Calculated properties

Calculations on a Cr-for-Ge substitution (Cr_Ge) in GeCu2O4 (space group C2/c, no. 15) (1 of 4 replaced) with r²SCAN (remark: doubtful) yield a largest atomic spin magnetic moment of 1.521 μ_B. Calculations on Nd2O2S (space group P-3m1, no. 164) with v2-sregTM yield a largest atomic spin magnetic moment of 2.760 μ_B. Calculations on pyrochlore Gd2Sn2O7 with GAM yield a largest atomic spin magnetic moment of 6.752 μ_B. Experimentally, it has an ordered moment of 6 μB (pyrochlore, for Gd, 0.1 K, powder neutron diffraction). Calculations on the (001) facet of orthorhombic GdTiO3 (film 8.0 angstroms in thickness) with r2SCAN+SOC yield a largest atomic spin magnetic moment of 6.804 μ_B and a maximum absolute site-resolved orbital moment m_orb of 0.018 μ_B.